First-principles data

hafnium titanium niobium nitride HfTi2NbN4 [P4mm], -1.5% (100) biaxial strain | GGA-PBEsol | volume: 10.0 Å³ per atom
tetragonal PbTiO3 [P4mm], at 16 GPa | r²SCAN | volume: 11.4 Å³ per atom [observed: PbTiO3 (P4mm) at ambient pressure: volume 12.66 Å³/atom (90 K, diffraction)]
Ba4HfZr3O12 [Im-3m] | LDA | volume: 14.3 Å³ per atom
strontium calcium tin oxide SrCaSn2O6 [P4/mmm] | SevenNet-0 (machine-learned potential) | volume: 13.7 Å³ per atom